{"compound": "monoclinic CaHfF6", "space_group": "No. 12", "method": "r²SCAN", "volume per atom [Å³/atom]": 19}
{"compound": "tetragonal LaScRu", "space_group": "No. 129", "method": "PBEsol", "lowest optical phonon frequency at Γ (imaginary shown as negative) [cm^-1]": 78.49, "phonon-limited basal-plane resistivity at 300 K [μΩ-cm]": 54.42, "300 K lattice-scattering resistivity along c [μΩ-cm]": 44.31, "electron-phonon coupling strength λ": 0.377, "electron mean free path (EMFP) at 300 K [nm]": 4.053}
{"compound": "CdI2-type SiS2", "space_group": "P-3m1", "method": "r2SCAN+D3(BJ)", "computed bandgap [eV]": 1.7}
{"compound": "B8 aluminium arsenide", "system": "+2% axial strain in the [0001] direction", "method": "AM05", "volume per atom [Å³/atom]": 18, "experiment": "unstrained AlAs (F-43m): volume 22.67 Å³/atom (diffraction)"}
{"compound": "NbWMo2", "space_group": "P4/mmm", "method": "mBEEF", "volume per atom [Å³/atom]": 16}
{"compound": "cubic ordered Zn0.75Hg0.25Sn2", "space_group": "No. 221", "method": "vdW-DF3-opt1", "volume per atom [Å³/atom]": 25}
{"compound": "K3NbS4", "space_group": "I-43m", "method": "r2SCAN+rVV10", "volume per atom [Å³/atom]": 28}
{"compound": "BaCdBiH", "space_group": "P3m1", "method": "HSE06", "formation enthalpy [eV/atom]": -0.6}
{"compound": "rhombohedral ordered In0.75Ga0.25P0.5Sb0.5", "space_group": "No. 160", "method": "HSE06", "modulus of rigidity (Hill average) [GPa]": 31.02, "Young's modulus E in the Hill approximation [GPa]": 78.75, "elastic tensor component C11 [GPa]": 103.2, "elastic tensor component C12 [GPa]": 35.15, "elastic tensor component C13 [GPa]": 30.11, "elastic tensor component C33 [GPa]": 115.1}
{"compound": "hexagonal Ru6GeSi2", "space_group": "No. 189", "method": "r²SCAN", "volume per atom [Å³/atom]": 14}
{"compound": "tetragonal Cs2SrF4", "space_group": "No. 139", "system": "under biaxial strain of +1% in the (001) plane, other dimensions fixed", "method": "HSE06", "computed minimum direct energy gap [eV]": 7.556, "strain energy [meV/atom]": 1.112, "average in-plane stress (σxx + σyy)/2 (tensile > 0) [GPa]": 0.713}
{"compound": "trigonal Au2Se", "space_group": "No. 164", "method": "SevenNet-0 (machine-learned potential)", "remark": "without LO-TO splitting", "highest-frequency Γ mode without LO–TO splitting [cm^-1]": 126}